Within DFT-r2SCAN, CrRh2 [Cmcm] is found to have a density of states within about 0.2 eV of the Fermi energy of 0.851 states/eV per atom.
C$_2$Nb$_4$SZn [P$\bar{6}$m2, #187] was studied in r2SCAN+SOC, where its density of states within about 0.2 eV of the Fermi energy equals 0.471 states/eV per atom.
BaGeInZn$_2$ [Imm2, #44] was studied in OFR2, where its density of states within about 0.2 eV of the Fermi energy equals 0.260 states/eV per atom.
CuSn$_4$ [Ccce, #68] (+2% uniaxial strain parallel to [010]) was studied in DFT-HSE06, where its density of states within about 0.2 eV of the Fermi energy equals 0.389 states/eV per atom and its axial stress under uniaxial loading (tensile positive) equals 1.925 GPa.
Within DFT-HSE06, La$_2$Pd$_2$Si [Immm, #71] (remark: doubtful: the average over energy may be far from the value at the Fermi level itself, and can even change the other way) is found to have a density of states within about 0.2 eV of the Fermi energy of 0.282 states/eV per atom.
Ge$_4$MoNi$_2$Zr [P4mm, #99] was studied in r2SCAN+rVV10, where its density of states within about 0.2 eV of the Fermi energy equals 0.480 states/eV per atom, its spin polarisation in the vicinity of the Fermi level equals -35.23 % and its maximum atom-resolved spin moment equals 0.385 μ_B.
BaCuZnSn [R3m] was studied in DFT-HSE06, where its density of states within about 0.2 eV of the Fermi energy equals 0.544 states/eV per atom and its mean magnitude of the group velocity on the Fermi surface equals 5.075 10⁵ m/s.
Within DFT-PBEsol, PbSi$_7$ [Cmm2, #35] is found to have a density of states within about 0.2 eV of the Fermi energy of 0.119 states/eV per atom.
CoGaMn$_2$ [F$\bar{4}$3m, #216] was studied in DFT-HSE06 (remark: doubtful: the run may have ended in a false, metastable or unconverged electronic or spin state), where its density of states within about 0.2 eV of the Fermi energy equals 0.517 states/eV per atom, its spin polarisation in the vicinity of the Fermi level equals -55.57 % and its maximum atom-resolved spin moment equals 4.262 μ_B.
Within optB86b-vdW, AlTi$_2$ [Cmcm, #63] is found to have a density of states within about 0.2 eV of the Fermi energy of 1.007 states/eV per atom.
Within optB88-vdW, Al$_5$N$_4$P [Imm2, #44] is found to have a density of states within about 0.2 eV of the Fermi energy of 0.049 states/eV per atom.
Au$_2$Mo [Fd$\bar{3}$m, #227] was studied in WC, where its density of states within about 0.2 eV of the Fermi energy equals 1.111 states/eV per atom.
Within HSE06+D3(BJ), HfNbSe4 [P2/m] is found to have a density of states within about 0.2 eV of the Fermi energy of 0.321 states/eV per atom.
InAu2ZnAl [P3m1] was studied in LAK, where its density of states within about 0.2 eV of the Fermi energy equals 0.280 states/eV per atom.
Within r2SCAN+SOC, Al$_2$RuW [Amm2, #38] (lattice parameters set to WRuIr$_2$ values) is found to have a density of states within about 0.2 eV of the Fermi energy of 0.680 states/eV per atom.
Within LDA (VWN), Cu$_2$Ga$_3$ [P$\bar{3}$m1, #164] is found to have a density of states within about 0.2 eV of the Fermi energy of 0.385 states/eV per atom.
SnTe$_4$Ti [P3m1, #156] ((0001) in-plane biaxial strain of +1.5%, no out-of-plane cell relaxation) was studied in r2SCAN+SOC, where its density of states within about 0.2 eV of the Fermi energy equals 0.428 states/eV per atom.
NiSnZr$_4$ [I422, #97] (lattice parameters set to Zr$_4$NiGe values) was studied in vdW-DF3-opt2, where its density of states within about 0.2 eV of the Fermi energy equals 1.071 states/eV per atom.
Pt$_2$Te [P6$_3$/mmc, #194] (+3% uniaxial strain parallel to [1$\bar{1}$00]) was studied in BEEF-vdW, where its density of states within about 0.2 eV of the Fermi energy equals 0.505 states/eV per atom.
Within r2SCAN+rVV10, Sc2RhNi [P4/mmm] (on the lattice of Sc2RhPd) is found to have a density of states within about 0.2 eV of the Fermi energy of 0.494 states/eV per atom and a mean magnitude of the group velocity on the Fermi surface of 5.306 10⁵ m/s.
Within DFT-PBEsol, MoV [Imma, #74] is found to have a density of states within about 0.2 eV of the Fermi energy of 0.712 states/eV per atom, a mean magnitude of the group velocity on the Fermi surface of 5.129 10⁵ m/s, a Hill shear modulus of 85.30 GPa, a VRH Young's modulus of 228.8 GPa, a ħω_p (directional average) of 6.769 eV and a bulk resistivity × MFP, directional mean of 6.986 10⁻¹⁶ Ω m².
Within r2SCAN+D3(BJ), 1T-zirconium ditelluride [P$\bar{3}$m1, #164] (+3% uniaxial strain parallel to [1$\bar{1}$00]) is found to have a density of states within about 0.2 eV of the Fermi energy of 0.192 states/eV per atom, a mean magnitude of the group velocity on the Fermi surface of 3.564 10⁵ m/s, an energy relative to the unstrained structure of 5.717 meV atom⁻¹ and an axial stress under uniaxial loading (tensile positive) of 2.006 GPa.
Within DFT-PBEsol, AgHfInPd [F$\bar{4}$3m, #216] is found to have a density of states within about 0.2 eV of the Fermi energy of 0.378 states/eV per atom, a mean magnitude of the group velocity on the Fermi surface of 5.536 10⁵ m/s, a Hill shear modulus of 31.47 GPa, a VRH Young's modulus of 88.04 GPa, a single-crystal elastic constant C11 of 153.8 GPa and a single-crystal elastic constant C12 of 140.2 GPa.
AgCuIn [P2$_1$/m, #11] was studied in DFT-PBEsol, where its density of states within about 0.2 eV of the Fermi energy equals 0.255 states/eV per atom, its ħω_p (directional average) equals 7.973 eV and its bulk resistivity × MFP, directional mean equals 9.849 10⁻¹⁶ Ω m².
Measurements on unstrained NbCo2Al (Fm-3m) find an ordered moment of 0.67 μB (for Co). Within DFT-r2SCAN, Heusler NbCo2Al [Fm-3m] (+1.5% shear strain between [001] and [110]) is found to have a density of states within about 0.2 eV of the Fermi energy of 0.211 states/eV per atom, a mean magnitude of the group velocity on the Fermi surface of 4.532 10⁵ m/s, a spin polarisation in the vicinity of the Fermi level of 99.97 %, a maximum atom-resolved spin moment of 1.188 μ_B, an energy relative to the unstrained structure of 1.236 meV atom⁻¹ and a shear stress τ of 2.020 GPa.
Ba$_2$IrO$_4$ [I4/mmm, #139] was studied in LAK, where its density of states within about 0.2 eV of the Fermi energy equals 0.505 states/eV per atom.
Within BEEF-vdW, CuGaNi$_2$ [I$\bar{4}$m2, #119] is found to have a density of states within about 0.2 eV of the Fermi energy of 0.575 states/eV per atom, a mean magnitude of the group velocity on the Fermi surface of 4.674 10⁵ m/s, a ħω_p (directional average) of 5.501 eV, an intraband plasma frequency ω$_p$ (E ∥ ab) of 5.010 eV, a bare c-axis plasma frequency ω$_p$,c of 6.370 eV and a bulk resistivity × MFP, directional mean of 8.649 10⁻¹⁶ Ω m².
Within optB88-vdW, MgCuAl [Imma] (at 20 GPa) is found to have a density of states within about 0.2 eV of the Fermi energy of 0.199 states/eV per atom.
In$_2$La$_3$ [I4/mmm, #139] was studied in DFT-HSE06, where its density of states within about 0.2 eV of the Fermi energy equals 1.214 states/eV per atom.
Ga3NAs2 [P3m1] was studied in DFT (LDA), where its density of states within about 0.2 eV of the Fermi energy equals 0.095 states/eV per atom.
Within DFT-r2SCAN, Pt$_2$ScSn [P6$_3$/mmc, #194] is found to have a density of states within about 0.2 eV of the Fermi energy of 0.394 states/eV per atom.
As$_2$CuO$_2$Y$_2$Zn [P$\bar{4}$m2, #115] ((110) in-plane biaxial strain of +2.4%, no out-of-plane cell relaxation) was studied in vdW-DF3-opt2, where its density of states within about 0.2 eV of the Fermi energy equals 0.187 states/eV per atom.